| Compound | Symmetry | Case | Functional | Remark | Result | measured |
|---|---|---|---|---|---|---|
| amorphous InGaZnO4 with a surface OH density of 6.9 nm⁻² | - | Cl atom (bonded to Ga of the surface) of reacted SiH2Cl2 (split into ClH2Si (on O) and Cl (on Ga)), areal coverage of 0.86 per square nanometer | PBEsol ΔSCF on r2SCAN+rVV10 geometries | its lab check passed, but had no case like this; one small patch, and a learned potential made the glass; the surface is metastable, as it has a lower form; other products may be lower | Cl 2p3/2 XPS binding energy referred to the vacuum level of the surface before adsorption and calibrated to a single measured peak 203.48 eV | - |
| HfAl2O5 in non-crystalline form | - | reaction Al-O + HF → Al-F + H-O of one molecule with one Al-O bond, local geometry of one site picked for a low-energy final state: 1.88 Å bond from the attacked Al (6 O ligands) to the leaving O (bound to 3 Al, angles to the bond 89° and 120°) | PBE0-D3(BJ) on r2SCAN+rVV10 geometries | the same calculation in r2SCAN+rVV10 missed its lab check on reaction energies; a learned potential made the glass; other bonds change too; the search is unsure in glasses with a metal; the molecule falls apart with no barrier; includes a lasting rearrangement of the glass | overall reaction energy from the free gas molecule and guest-free glass to the product (negative if downhill) -1.50 eV | - |
| aqueous conversion of [Sr(NH2OH)(H2O)7]²⁺ (dodecahedral, singlet, ligand bound by 1 amine N, protonated at O on N) to [Sr(NH2OH)(H2O)7]²⁺ (dodecahedral, singlet, ligand bound by 1 O on NH, protonated at coordinated O on N) | - | ligand, in any protonation state: hydroxylamine | ωB97M-V/SMD//B3LYP-D4 with no outer waters | not checked against measurements | ΔG° at 25 °C 8.8 kJ mol⁻¹ | - |
| NH2/NH-terminated amorphous Si3N4 (4.3 NH2/nm², 4.3 NH/nm²) | - | reaction [C4H10N]H* + RuO4 → [C4H10N]ORuO2(OH)* at a full inhibitor layer of butylamine (bound by BuNH2 → C4H11N*; 1.7 per nm²), less one molecule per cell,, 1.16 nm² slab cell, gas phase at 10 Pa | transition-state theory on r2SCAN+rVV10 | not checked against measurements; a higher saddle may lie on the way; a lower path may exist; an unconfirmed saddle; its edge-sharing tetrahedra may be unusually reactive; one patch of a glass that a learned potential made; the adsorbed precursor is ionized, so this holds only at about one per cell; the slab has a lower form; with estimated vibrations | base-10 logarithm of the per-site net rate in s⁻¹ at 150 °C, assuming no competing reactions -0.2; base-10 logarithm of the per-site net rate in s⁻¹ at 250 °C, assuming no competing reactions -0.2; base-10 logarithm of the per-site net rate in s⁻¹ at 350 °C, assuming no competing reactions -0.2 | - |
| OH-terminated amorphous SiO2 (4.1 OH nm⁻²) | - | bis(cyclopentadienyl)ruthenium adsorbed on a full inhibitor layer of butylphosphonic acid (bound by BuPO3H2 + OH* → PC4H10O3* + H2O; 3.4 per nm²), less one molecule per cell,, cell footprint 1.45 nm² | HSE06-D3(BJ)//r2SCAN+rVV10 | not checked against measurements; one patch of a glass that a learned potential made; the slab has a lower form | energy of molecular adsorption, with negative values meaning bound -0.98 eV | - |
| Al2SiO5 in non-crystalline form | - | reaction Al-O + HF → Al-F + H-O of one molecule with one Al-O bond, scission of a representative 1.75 Å bond, with 4 O around the attacked aluminum and 3 Al around the leaving oxygen, whose other bonds lie 93° and 146° from it | r2SCAN+rVV10 | not checked against measurements; a learned potential made the glass; the search is unsure in glasses with a metal | E(pre-reaction complex) − E(empty glass) − E(free molecule) -0.67 eV | - |
| an isolated pair of neutral H and Te atoms | - | lowest electronic state found, positive if the Te end is positive | scalar-relativistic r2SCAN | - | electric dipole moment at an internuclear distance of 1.2 Å -0.62 D; electric dipole moment at an internuclear distance of 1.3 Å -0.51 D; electric dipole moment at an internuclear distance of 1.4 Å -0.41 D | - |
| gas-phase reaction BiH2(NiPr2) → BiH3 + iPrN=CMe2 | - | - | PBE0-D3(BJ) | - | modulus of the imaginary harmonic frequency of the transition structure 988 cm-1; interatomic distance between carbon and hydrogen in the transition state, for the bond that breaks 1.824 angstrom; interatomic distance between bismuth and nitrogen in the transition state, for the bond that breaks 2.363 angstrom; Bi···H separation in the TS structure for the nascent bond 2.096 angstrom | - |
| Si(100)-(2×1), with one NH2 and one H on each dimer, and every NH2 on the same side of the row | - | aniline adsorbed, 1.18 nm² cell | r2SCAN+rVV10 | - | dipole moment change per cell upon adsorption (positive end outward = positive) -0.07 e Å; ΔZPE for adsorption 0.03 eV; harmonic adsorption entropy at 250 °C and 1 bar -167 J/(mol K) | - |
| acetic acid adsorbed on Ge(100)-(2×1), with one H on each dimer atom | - | adsorbed as the whole molecule, 0.78 per square nanometre | r2SCAN+rVV10 | - | net atoms-in-molecules (Bader) charge on the adsorbate -0.03 e; shift in the local vacuum level above the surface upon adsorption -0.37 eV | - |
| two-atom system of uncharged Xe and Os in free space | - | lowest state found, E(AB) − E(A) − E(B) | scalar-relativistic CCSD(T) | not checked against measurements | interatomic potential energy U(r) at r = 1.1 Å 216.6 eV | - |
| gaseous OsBr | - | name: osmium monobromide | ωB97M-V//ωB97X-D3(BJ) | not checked against measurements; includes a large, rough spin-orbit shift | VIE 8.47 eV; first adiabatic ionization energy 8.47 eV; EA_v 1.55 eV; EA (adiabatic) 1.78 eV | - |
| HfO2/GaN(0001) | - | O atom (bonded to 2 Hf at 1.95 to 2.05 Å with an angle of 103°; 1.8 Å into the amorphous HfO2 from the interface at the N face (000-1) of GaN) in a stack | HSE | one small model of the interface | q_O (IAO, ground state) -0.77 e | - |
| LaAlSi2 (lanthanum aluminum silicide) | P-3m1 | after r2SCAN structural relaxation | r2SCAN+SOC + Boltzmann transport with a constant mean free path | the same calculation in r2SCAN missed its lab check; so anisotropic that a polycrystal's value can lie far from the mean | Hall carrier density at 295 K from the absolute value of the average Hall coefficient 0.558 ×10²² cm⁻³; Hall mobility per nanometre of carrier mean free path (T = 295 K) 4.68 cm²/Vs | - |
| t-ZrO2:Y (P42/nmc) with 12.5% Y on the cation sublattice and 3.12% charge-compensating V_O on the O sublattice | - | Zr28Y4O62 SQS supercell, one configuration, matched to the polar phase's (111) plane at +2% biaxial strain, own lowest-energy orientation | GGA-PBEsol | the same calculation in r2SCAN+rVV10 missed its lab check; the tetragonal cell is distorted, and is tetragonal only on average; linear only in small fields | tr(ε^S)/3 (static, relative) 43.4; out-of-plane static permittivity at fixed strain, fourfold axis about 55° from the film normal 28.6; smallest principal component of the clamped static dielectric tensor 28.1; intermediate principal static κ at fixed strain 43.0; maximum principal value of the clamped static dielectric tensor (constant strain) 59.2 | - |
| gas-phase abstraction reaction of AlF3 with SiH3 to give AlF2 and SiH3F | - | - | PW6B95-D3(BJ)//ωB97X-D3(BJ) | the same calculation in ωB97M-V missed its lab check on activation energies; the saddle lies below the separated products | activation enthalpy ΔH‡ at 298 K for the doublet pathway from isolated reactants 0.2 kJ mol⁻¹ | - |
| splitting of chemisorbed CHNH2 into adsorbed CHNH and a hydrogen adatom on Al-terminated Al3Ti(110) | - | - | rev-vdW-DF2 | - | N-H separation at the saddle point for the dissociating bond 1.23 angstrom; TS imaginary mode frequency with a frozen slab (absolute value) 657 cm-1; net QTAIM charge on the adsorbate in the transition state -1.58 e; change in forward activation energy on including zero-point energy -0.16 eV | - |
| freestanding HfO2 membrane with (100) faces and 2 cation layers, derived from the polar oIII polymorph (Pca2_1) | - | polar axis [001], F-substituted surfaces, 2 O per 25 Å² on each face exchanged for 2 F apiece | r2SCAN+rVV10 | not checked against measurements | average bond distance of surface fluorine coordinated by 1 cation 1.90 angstrom; average partial charge (Bader) on surface F attached to 1 cation -0.66 e; mean d(M–F_2c) at the surface 2.09 angstrom; average Bader charge of 2-fold coordinated surface F -0.73 e; mean d(M–O_3c) at the surface 2.10 angstrom; average Bader charge of 3-fold coordinated surface O -1.32 e | - |
| clean W(110) surface | - | reaction [C2H3O2]* + Mo(PhEt)2 → [C2H3O2]Mo(PhEt)* + PhEt (Mo(PhEt)2 = bis(ethylbenzene)molybdenum) at a full inhibitor layer of acetic acid (bound by AcOH → C2H3O2* + ½ H2; 7.4 per nm²), less one molecule per cell,, 1.48 nm² slab cell, gas phase at 10 Pa | transition-state theory on optB88-vdW//r2SCAN+rVV10 | not checked against measurements; from a constrained structure, not a true saddle; the top may be a constrained point on the way into the layer; the true top may be higher; with estimated vibrations | log10(k/s⁻¹) from the adsorbed state at 250 °C -18.3 | - |
| the reaction Ru(PhEt)(chd)* → Ru(chd)* + PhEt* on Ru(0001) precovered with 0.6 PhEt per nm² | - | 1.59 nm² cell, PhEt: ethylbenzene, chd: 1,3-cyclohexadiene | harmonic transition-state theory on RPBE//rev-vdW-DF2 | DFT didn't follow the whole path; may be too fast, as any rise to the separated fragments isn't counted; the reactant is unbound in this method, so this means little | log10 k_fwd (s⁻¹) at 200 °C -0.5; log10 k_fwd (s⁻¹) at 300 °C 1.8; log10 k_fwd (s⁻¹) at 400 °C 3.4 | - |
| clean Cu(111) surface | - | reaction C2H5O* + H2 → EtOH + H* at a full inhibitor layer of ethanol (bound by EtOH → C2H5O* + ½ H2; 4.7 per nm²), 1.48 nm² slab cell, gas phase at 10 Pa | transition-state theory on optB88-vdW//r2SCAN+rVV10 | r2SCAN+rVV10 missed its lab check on layers' densities and losses | activation energy of the reaction from the adsorbed state, from the local Arrhenius slope at 250 °C 0.51 eV; log10(k/s⁻¹) from the adsorbed state at 250 °C 4.7; log10 kr (reverse reaction, kr in s⁻¹) at 250 °C 5.4; activation energy from the local Arrhenius slope for gaseous product desorption at 250 °C 0.49 eV; log10 of the rate coefficient for desorption of the gaseous product in s⁻¹ at 250 °C 11.7; log10 of the reactive uptake coefficient at 250 °C -7.5 | - |
| ZnO(0001) (wurtzite, hydroxylated, bridging OH 5.6/nm²) | - | inhibitor layer of aniline (bound by aniline + OH* → C6H6N* + H2O), cell footprint 1.44 nm² | optB88-vdW//r2SCAN+rVV10 | r2SCAN+rVV10 missed its lab check on layers' densities and losses | reaction energy per additional molecule on increasing the coverage from 0 to 0.7 nm⁻² -0.11 eV; reaction energy per additional molecule on increasing the coverage from 0.7 to 1.4 nm⁻² -0.15 eV; reaction energy per additional molecule on increasing the coverage from 1.4 to 2.1 nm⁻² -0.26 eV; reaction energy per additional molecule on increasing the coverage from 2.1 to 2.8 nm⁻² -0.42 eV; reaction energy per additional molecule on increasing the coverage from 2.8 to 3.5 nm⁻² 0.24 eV; reaction energy per additional molecule on increasing the coverage from 3.5 to 4.2 nm⁻² 0.11 eV | - |
| amorphous InGaZnO_x (In/Ga/Zn molar ratio 1/3/6) | - | O atom (neighbours Ga at 1.88 Å (which has 4 O), Zn at 2.03 Å (3 O), Zn at 2.06 Å (4 O), Zn at 2.34 Å (5 O); 2.49 Å from the defect) at an O vacancy holding one H (charge +1; as H on metal; the missing O was bonded to 1 Ga and 3 Zn; nearest metals Zn at 1.7 Å, Zn at 1.9 Å, Zn at 2.2 Å, Ga at 2.9 Å and Zn at 2.9 Å) | HSE06 ΔSCF on r2SCAN geometries | not checked against measurements; a learned potential made the glass; without the cell's charged background, about 0.2 eV higher per unit of positive charge | O 1s BE shift vs. mean O BE of the defect-free film 0.41 eV | - |
| H⁻ + SnBr dissociation channel of isolated SnHBr⁻ | - | - | ωB97M-V//ωB97X-D3(BJ) | not checked against measurements | dissociation energy at 0 K 3.21 eV | - |
| GaN(0001) surface with 3/4 of the topmost Ga atoms terminated by OH and the remaining 1/4 by H2O | - | Hf atom (in Cl3Hf; bonded to 3 Cl, and to 3 O of the surface) of the adsorbed product of the step O-H* + HfCl4 → O-HfCl3* + HCl, areal coverage of 0.95 per square nanometer | r2SCAN on r2SCAN+rVV10 geometries | the slab has an unscreened polarization field; the surface is metastable, as it has a lower form; the product may have lower forms | net Bader charge of the hafnium atom in the ground state 2.55 e; net Bader charge of the core-ionized hafnium atom, core-hole charge included 2.60 e; ΔN_Bader of the adsorbate (core-hole state minus ground state, overestimates charge transfer) 0.34 | - |
| adlayer of SiH on the Si-terminated (110) surface of Mo3Si | - | 1.35 nm² of surface per periodic cell | optB88-vdW//rev-vdW-DF2 | not checked against measurements; at best metastable in rev-vdW-DF2 | mean reaction energy per adsorbate for forming the adlayer from SiH4(g) and H2(g), at 14.8 nm⁻² 0.00 eV | - |
| cleavage of the Si–O bond by HF in water for the SiF3-OGe(OH)3 cluster model of oxidized SiGe | - | associative pathway, 3 additional explicit waters, etchant concentration 1 mol/L | PBE0-D3(BJ)/SMD//B3LYP-D4 | this method missed its lab check; in ωB97M-V/SMD it lies below a neighboring minimum, so is no barrier from that side | ΔG(TS4) vs. separated reactants (H transfer, 25 °C) 14.4 kJ mol⁻¹ | - |
| gas-phase dissociation IrMe → Ir + CH3 | - | - | PBE0-D3(BJ)//ωB97X-D3(BJ) | not checked against measurements | ΔE_diss(0 K) 2.76 eV | - |
| transition state of the gas-phase protolysis Ni(CH2CHCH2)Cp + HCOOH → Ni(CH2CHCH2)(HCOO) + CpH | - | on the singlet potential energy surface | ωB97X-D3(BJ) | - | Ni···C separation in the bond undergoing cleavage 2.18 angstrom; Ni-C Mayer bond order (breaking bond) 0.85; H···O separation in the bond undergoing cleavage 1.22 angstrom; H-O Mayer bond order (breaking bond) 0.45; r_Ni–O (forming bond) 1.94 angstrom; Mayer bond order between the bond-forming Ni and O atoms 0.46 | - |
| IrSi (iridium silicide) | Pnma | (101)-oriented surface, outer planes as cut: Ir2/Si/Si/Si at depths of 0.0/0.2/0.7/1.7 Å, axes: 5.6 × 3.3 × 6.3 Å | rev-vdW-DF2 | not checked against measurements | workfunction 4.94 eV | IrSi (Pnma): work function 5.08 eV (photoemission in UHV) |
| N on O's site in amorphous Ga-Zn oxide (Ga:Zn = 2:1) | - | at an O site originally bonded to Ga at 1.84 Å, Ga at 1.86 Å, Ga at 1.87 Å, Fermi level at the conduction band minimum, against ½N2 and ½O2 | HISS | a learned potential made the glass; not checked against measurements, and a related check on crystals missed; a single hole may be bound too weakly; one site in one model | energy required to form the defect in charge state 0 4.70 eV | - |
| OH adsorbed on bare β-Mo2N(001) | - | coverage 0.69 per nm², intact | rev-vdW-DF2 | the surface is metastable, as it has a lower form | closest bonding distance of adsorbate O to surface Mo 1.95 angstrom | - |